Task: estimate the r2SCAN result for As_Se in CdZn₂SeTe₂ [C222, no. 21] (on 1 of 4 sublattice sites).
Answer: computed max. energy gap near E_F 0.395 eV and computed ε(lowest unoccupied) − ε(highest occupied) 0.000 eV

Experiment gives undoped PbS0.5Se0.5 (alloy, Fm-3m) a band gap of 0.33 eV (300 K).
Q: What does mTASK give for As substituting for S (site 3 of 3) in Pb2SSe [Cm] (16.7% As) (remark: doubtful: the k-mesh, or the interpolation on it, may be too coarse)?
A: The computed max. energy gap near E_F is 1.262 eV.

Q: What does B3PW91 give for ScAl2N3 [P-6m2]?
A: The computed max. energy gap near E_F is 4.043 eV and the computed ε(lowest unoccupied) − ε(highest occupied) is 4.043 eV.

Q: What does PBE0 give for Cd5Zn2S7 [Cm]?
A: The computed max. energy gap near E_F is 3.006 eV and the computed ε(lowest unoccupied) − ε(highest occupied) is 3.006 eV.

Q: What does DD-PBE0 give for C substituting for O in Ni2SiO4 [Fd-3m] (3.12% C)?
A: The computed max. energy gap near E_F is 2.296 eV, the computed ε(lowest unoccupied) − ε(highest occupied) is 2.296 eV, the net magnetic moment of the simulation cell (spin only) is 30 μ_B and the largest local spin magnetic moment μ_spin is 1.672 μ_B.

Q: What does DD-r2SCANH give for Y₂Sc₄O₉ [Cm, no. 8]?
A: The computed max. energy gap near E_F is 6.223 eV and the computed ε(lowest unoccupied) − ε(highest occupied) is 6.223 eV.

Task: estimate the HSE06 result for Al substituting for Cd (next to 2 S, 1 Se and 1 Te) in Cd6S4SeTe [P1] (1 in 12).
Answer: computed max. energy gap near E_F 1.066 eV and computed ε(lowest unoccupied) − ε(highest occupied) 0.000 eV

Task: estimate the r2SCAN+SOC result for Zn_Cd⁰ in CdHgZn₂Te₄ [Pmm2, no. 25] (supercell size: 32 atoms).
Answer: computed max. energy gap near E_F 0.630 eV and computed ε(lowest unoccupied) − ε(highest occupied) 0.630 eV